Calculated properties

When Mn4P [Pm-3m] is calculated with DFT-PBE (remark: not the ground state), the elastic constant C44 is 16.24 GPa, the largest spin moment on one atom is 4.129 μB, the Poisson's ratio (Hill average) is 0.312, the longitudinal speed of sound in a polycrystal is 4.806 km/s, the transverse speed of sound in a polycrystal is 2.511 km/s and the elastic Debye temperature is 331.8 K. We ran optB88-vdW on Ta2Nb2AsP3 [Cm] (-1.2% biaxial strain in the (010) plane) and found that its computed band gap is 0.0 eV. When Mg2CdZnO4 (magnesium cadmium zinc oxide) [P3m1] (P3m1-type order, 20% pairs of dissimilar atoms) is calculated with PET-OMat-S (machine-learned potential), the volume is 13 Å³/atom. When cesium tetrabromozincate (Cs2ZnBr4) [Pnma] (+1% uniaxial strain parallel to [010]) is calculated with DFT-PBE, the computed band gap is 3.8 eV. We ran DFT-PBEsol on HgAs2O6 [P-31m] and found that its lattice constant a is 4.907 Å, its lattice constant c is 5.009 Å, its density is 7.097 g/cm³, its mean distance to the nearest neighbour is 1.911 Å, its shortest distance from As to its first shell of neighbours is 1.853 Å and its longest distance from As to its first shell of neighbours is 1.853 Å. In experiments on HgAs2O6 (P-31m), a = 4.85, c = 4.985 Å (293 K, diffraction). We ran PET-OMAD-S (machine-learned potential) on the Nb-W-Mo compound NbWMo5 [Fmm2] (remark: without LO-TO splitting) and found that its highest zone-center phonon frequency is 251 cm-1. When Zr2NbWC4 (zirconium niobium tungsten carbide) [C2/m] is calculated with DFT-r2SCAN, the volume is 12 Å³/atom. When TiPtNi2Si4 (titanium platinum nickel silicide) [Pm] is calculated with DFT-PBE, the lattice constant a is 5.427 Å, the lattice constant b is 3.733 Å, the lattice constant c is 5.738 Å, the density is 7.011 g/cm³, the mean distance to the nearest neighbour is 2.361 Å and the β of the conventional cell is 105.6 °. We ran DFT-PBEsol on Mg3Zn5O8 [P3m1] (P3m1 order with 25% unlike pairs) and found that its formation energy is -1.9 eV/atom. When the Ta-Zr-Cu compound TaZrCu [I4mm] is calculated with DFT-PBEsol (remark: doubtful), the mean Fermi velocity is 3.046 10⁵ m/s. We ran DFT-PBEsol on Pb6SSe2Te3 [C2/m] ((001)-plane biaxial strain: +2.4%) and found that its longest distance from Se to its first shell of neighbours is 3.091 Å and its strain normal to the (001) plane is -2.685 %. When HfZrTi2Si4 [Pm] (+2.25% biaxial strain in the (010) plane) is calculated with DFT-PBEsol, the lattice constant a is 5.237 Å, the lattice constant b is 3.636 Å, the lattice constant c is 6.862 Å, the density is 6.072 g/cm³, the mean distance to the nearest neighbour is 2.538 Å and the shortest distance from Hf to its first shell of neighbours is 2.654 Å.